Computed values

trigonal ScGe2GaSe5 in No. 156
functional: LDA
volume: 21 Å³ per atom

monoclinic ordered Ga0.125Al0.875As in No. 12, -0.75% uniaxial strain along [100]
functional: PET-OMAD-S (machine-learned potential)
volume: 18 Å³ per atom

GaSb in I-4m2
functional: PBEsol
density of states within about 0.2 eV of the Fermi level: 0.406 states/eV per atom
mean Fermi velocity: 11.83 10⁵ m/s

Tb2Hf2Co4Ge7 in I4/mmm
functional: PBE
energy of formation: -0.5 eV per atom

CuAu-ordered Ga0.5Al0.5N in No. 115, +3% biaxial strain in the (110) plane
functional: PBE+D3(BJ)
energy relative to the unstrained cell: 15.01 meV/atom
mean in-plane stress, positive in tension: 6.895 GPa

trigonal TiNbS3Se in No. 156
functional: PBE+D3(BJ)
energy of formation: -1.2 eV per atom

tetragonal indium lithium oxide (InLiO) in No. 123, -2.25% biaxial strain in the (001) plane, other dimensions held
functional: PBEsol
mean distance to the nearest neighbour: 2.118 Å
shortest distance from In to its first shell of neighbours: 2.231 Å
longest distance from In to its first shell of neighbours: 2.231 Å

orthorhombic tin zirconium niobium oxide (Sn2ZrNbO6) in No. 25
functional: PBEsol
density: 6.197 g/cm³
mean distance to the nearest neighbour: 2.047 Å
lattice constant a: 4.034 Å
lattice constant b: 8.102 Å
lattice constant c: 4.243 Å
mean distance from the Sn site to its 4 nearest neighbours: 2.421 Å

trigonal aluminum vanadium carbide (AlVC2) in No. 156
functional: PET-OMat-S (machine-learned potential)
shear modulus (Hill average): 52.76 GPa
Young's modulus (Hill average): 143.4 GPa
elastic constant C11: 273.1 GPa
elastic constant C12: 209.5 GPa
elastic constant C13: 78.92 GPa
elastic constant C33: 274.3 GPa

niobium tungsten rhenium sulfide (NbWReS6), two-dimensional structure
functional: PBE
energy of formation: -0.9 eV per atom

orthorhombic VOSe in No. 65
functional: r2SCAN
density of states within about 0.2 eV of the Fermi level: 0.308 states/eV per atom
spin polarisation near the Fermi level: 81.62 %
largest spin moment on one atom: 1.537 μB

HfCoNiSi2 in I-4m2
functional: SevenNet-0 (machine-learned potential)
elastic constant C44: 46.15 GPa
Poisson's ratio (Hill average): 0.383
longitudinal speed of sound in a polycrystal: 5.185 km/s
transverse speed of sound in a polycrystal: 2.258 km/s
elastic Debye temperature: 318.7 K

trigonal ordered Cs0.5Rb0.5Br in No. 164
functional: MACE-MPA-0 (machine-learned potential)
energy of formation: -1.9 eV per atom

CuPt-ordered In0.5Ga0.5P
functional: RPBE
computed smallest direct gap: 0.840 eV
measured: band gap 1.85 eV (CuPt-ordered, 298 K, ordered alloy, smallest gap observed)

wurtzite zinc(II) selenide in No. 186
functional: PBE
shear modulus (Hill average): 26.67 GPa
Young's modulus (Hill average): 69.20 GPa
elastic constant C11: 94.57 GPa
elastic constant C12: 42.33 GPa
elastic constant C13: 31.29 GPa
measured: ZnSe (F-43m): shear modulus 29.1 GPa, Young's modulus 70.3 GPa (polycrystal, CVD material)

rock-salt scandium mononitride in No. 225, +4.5% biaxial strain in the (001) plane
functional: LDA
lowest optical phonon at the zone centre (negative if imaginary): 149.6 cm⁻¹

cubic intermetallic BeCu2 in No. 227
functional: PET-OMat-S (machine-learned potential)
energy of formation: 0.4 eV per atom

cubic barium tin oxide
functional: PBE
remark: doubtful
computed band gap: 0.5 eV
measured: band gap 3.17 eV (cubic perovskite, single crystal, 5 K, optical absorption)

Pb2SnTiO6 in Amm2
functional: SevenNet-0 (machine-learned potential)
bulk modulus: 64 GPa

rhombohedral intermetallic AgSn in No. 166
functional: PET-OMat-S (machine-learned potential)
volume: 23 Å³ per atom

monoclinic ordered Hf0.25Ti0.75Si in No. 11
functional: r2SCAN
energy of formation: -0.8 eV per atom

trigonal indium gallium aluminum phosphide (InGaAlP3) in No. 156, +2% biaxial strain in the (0001) plane
functional: PBE
mean electron mass: 0.13 electron masses

orthorhombic intermetallic YCr5Fe7 in No. 44, -2% biaxial strain in the (001) plane
functional: PET-OMat-S (machine-learned potential)
energy relative to the unstrained cell: 8.564 meV/atom
mean in-plane stress, positive in tension: -5.670 GPa

hexagonal intermetallic ScTaMn4 in No. 187, +0.8% biaxial strain in the (0001) plane
functional: PET-OMat-S (machine-learned potential)
energy relative to the unstrained cell: 1.322 meV/atom
mean in-plane stress, positive in tension: 1.921 GPa

sphalerite-type zinc telluride
functional: bond-order (force field)
shear modulus (Hill average): 20.99 GPa
Young's modulus (Hill average): 56.24 GPa
elastic constant C11: 78.29 GPa
elastic constant C12: 48.36 GPa
elastic constant C44: 26.34 GPa
measured: shear modulus 23 GPa (polycrystal, 298 K), Young's modulus 64 GPa (zincblende, isotropic polycrystal average), C11 71.1 GPa (B3, single crystal, 295 K), C12 40.8 GPa (zincblende, 298 K), C44 31.2 GPa (300 K)

trigonal ordered SnS1.5Se0.5 in No. 156
functional: PBE+D3(BJ)
volume: 23 Å³ per atom

trigonal chromium molybdenum nitride (CrMoN2) in No. 164
functional: PBE
density of states within about 0.2 eV of the Fermi level: 0.664 states/eV per atom
mean Fermi velocity: 4.435 10⁵ m/s

Sn2Si4C5Ge in Pm
functional: LDA
density of states within about 0.4 eV of the Fermi level: 0.084 states/eV per atom

MgZn3O4 in P3m1
functional: PBE
computed smallest direct gap: 1.094 eV
measured: MgZn3O4 (alloy, P63mc): band gap 3.83 eV (film, optical absorption)

α-CsCl in Pm-3m, at 0.5 GPa
functional: MACE-MPA-0 (machine-learned potential)
volume: 36 Å³ per atom
measured: CsCl (Pm-3m) at ambient pressure: volume 35.04 Å³/atom (diffraction)

orthorhombic tungsten titanium oxide (WTi3O8) in No. 65
functional: PBEsol
volume: 11 Å³ per atom

Cu6InSn in P4/mmm, +1% biaxial strain in the (001) plane
functional: PBE+D3(BJ)
density of states within about 0.2 eV of the Fermi level: 0.293 states/eV per atom
mean in-plane stress, positive in tension: 1.558 GPa